Calculated properties

compound	symmetry	case	experiment	theory	remark	result
Cu4Hg2SiGeS8	Pm	+1% uniaxial strain along [100], other dimensions held	-	DFT (r2SCAN)	-	calculated smallest direct gap 0.512 eV
triclinic Ag2 Al2 Cd1 S8 Zn3	P1	-	-	DFT (PBEsol)	-	transverse speed of sound in a polycrystal 2.449 km/s; elastic Debye temperature 298.8 K
tetragonal yttrium vanadate (YVO4)	I41/amd	-	Young's modulus 133 GPa, C11 244.5 GPa (zircon, 300 K, ultrasonic), C12 48.9 GPa, C13 81.2 GPa	DFT (r2SCAN)	-	shear modulus (Hill average) 53.35 GPa; Young's modulus (Hill average) 142.1 GPa; elastic constant C11 254.5 GPa; elastic constant C12 50.51 GPa; elastic constant C13 88.77 GPa
A15 trichromium silicide	-	-3% biaxial strain in the (111) plane, other dimensions held	-	DFT (PBEsol)	without LO-TO splitting	highest zone-center phonon frequency 476 cm-1
In5P3As2	I-4m2	-	-	PBEsol+D3(BJ)	doubtful: the gap is so narrow that the bands may be inverted	hole mass (harmonic mean over directions) 0.051 m_e
tetragonal Au1 H3 K1	I4/mmm	-	-	hybrid DFT (HSE06)	-	calculated band gap 2.82 eV
monoclinic Fe5 Mo1	C2/m	-	-	DFT (r2SCAN)	doubtful	net magnetic moment 1.88 μB/atom
monoclinic sodium hydroselenide (NaHSe)	Cc	-	-	hybrid DFT (HSE06)	-	calculated band gap 3.72 eV
rhombohedral diantimony tritelluride	R-3m	+2.4% shear strain between [11-20] and [0001]	-	BEEF-vdW	-	energy relative to the unstrained cell 0.889 meV/atom; shear stress 0.337 GPa
triclinic Bi1 In1 O8 Ta2	P-1	-1.6% biaxial strain in the (001) plane	-	AM05	-	calculated smallest direct gap 3.208 eV
cubic V1 Zn3	Fm-3m	-	-	PBEsol+SOC	-	net magnetic moment 0.56 μB/atom
tetragonal Cd2 Cu1 In1 S4	I-42m	-	-	PET-MAD-S 1.6 (machine-learned potential)	-	bulk modulus 64 GPa